{"formula": "Hg2Cd4SSe5", "sg": "P3m1, No. 156", "case": "(11-20) plane strained biaxially by +0.8%", "xc": "Stillinger-Weber (force field)", "strain energy Es [meV/atom]": 1.148, "average in-plane normal stress (+ tensile, − compressive) [GPa]": 0.824}
{"formula": "AgW", "sg": "Pm-3m", "xc": "r²SCAN", "average volume per atom [Å3/atom]": 16.4}
{"formula": "ordered In0.5Al1.5O3", "sg": "C2/m, No. 12", "xc": "GGA-PBEsol", "electron effective mass [m₀]": 0.34}
{"formula": "ordered Ba0.5Sr0.5HfO3", "sg": "R3m, No. 160", "xc": "MACE-MPA-0+D3(BJ) (machine-learned potential)", "remark": "doubtful", "average volume per atom [Å3/atom]": 14.3}
{"formula": "NiCd3", "sg": "Pm-3m", "xc": "GGA-PBEsol", "bulk modulus K [GPa]": 99}
{"formula": "Al4SbAs3", "sg": "Pmm2", "xc": "revPBE", "average volume per atom [Å3/atom]": 25.5}
{"formula": "RuCoSi4", "sg": "R-3m", "case": "at 3 GPa", "xc": "MACE-MPA-0 (machine-learned potential)", "remark": "doubtful: it relaxed to a cell whose proportions differ from the given one's by over 8%", "average volume per atom [Å3/atom]": 13.8}
{"formula": "MgZnSSe", "sg": "P3m1", "xc": "TASK", "calculated energy gap [eV]": 3.30}
{"formula": "ruthenarsenite (ruthenium arsenide)", "xc": "GGA-PBEsol", "average volume per atom [Å3/atom]": 15.0}
{"formula": "VMoN2", "sg": "P-6m2", "xc": "MACE-MPA-0 (machine-learned potential)", "average volume per atom [Å3/atom]": 9.5}
{"formula": "TlLa3", "sg": "Pm-3m, No. 221", "xc": "r²SCAN", "enthalpy of formation [eV per atom]": -0.32}
{"formula": "SnPbSb2", "sg": "R3m, No. 160", "case": "at the lattice parameters of PbSnBi2", "xc": "LDA", "DOS within ~0.2 eV of EF [states/eV per atom]": 0.582, "average vF [10⁵ m/s]": 8.619}
{"formula": "ordered NbWSe3.5Te0.5", "sg": "Cm, No. 8", "case": "(100) plane strained biaxially by +1.5%", "xc": "PBE+D3(BJ)", "remark": "doubtful", "DOS within ~0.4 eV of EF [states/eV per atom]": 0.456}
{"formula": "dhcp cobalt", "xc": "GGA-PBEsol", "average volume per atom [Å3/atom]": 10.4, "expt.": "Co (Fm-3m): volume 11.13 Å³/atom (291 K, diffraction)"}
{"formula": "WHfO5", "sg": "Pmc2_1, No. 26", "case": "at the lattice parameters of TiWO5", "xc": "WC", "electron effective mass [m₀]": 0.92}
{"formula": "In5Cl9", "sg": "R-3c, No. 167", "xc": "HSE", "calculated Eg^dir [eV]": 3.640}
{"formula": "NiTi2", "sg": "Fm-3m", "xc": "SevenNet-l3i5 (machine-learned potential)", "average volume per atom [Å3/atom]": 16.5, "expt.": "NiTi2 (Fd-3m): volume 14.94 Å³/atom (diffraction)"}
{"formula": "Co3FeB4", "sg": "Pm, No. 6", "case": "uniaxially strained by +1.5% along [001]", "xc": "GGA-PBE", "largest B–ligand distance in the first coordination shell [angstrom]": 1.825, "mean ε_trans [%]": -0.459}
{"formula": "Yb2SO", "sg": "P4/mmm", "xc": "GGA-PBE", "average volume per atom [Å3/atom]": 18.1}
{"formula": "WZrN2", "sg": "P-6, No. 174", "case": "(10-10) plane strained biaxially by -1%", "xc": "GGA-PBE", "length of lattice vector c [angstrom]": 5.820, "ρ_calc [g/cm^3]": 10.73, "mean nearest-neighbour (NN) spacing [angstrom]": 2.098, "shortest N–X distance (X in the first shell) [angstrom]": 2.004, "largest N–ligand distance in the first coordination shell [angstrom]": 2.257, "out-of-plane strain ε⊥ for the (10-10) orientation [%]": 0.762}
{"formula": "Hf2SrSnO6", "sg": "Amm2, No. 38", "xc": "vdW-DF", "enthalpy of formation [eV per atom]": -3.26}
{"formula": "GeSiO4", "sg": "Imm2", "case": "at 7.5 GPa", "xc": "GGA-PBE", "electron effective mass [m₀]": 0.60}
{"formula": "1T-palladium diselenide", "xc": "LDA", "DOS within ~0.2 eV of EF [states/eV per atom]": 0.406, "average vF [10⁵ m/s]": 5.898}
{"formula": "Zn3Ag3Ge2", "sg": "Pmm2, No. 25", "case": "(001) plane strained biaxially by +1.6%", "xc": "GGA-PBE", "remark": "doubtful", "strain energy Es [meV/atom]": 1.749}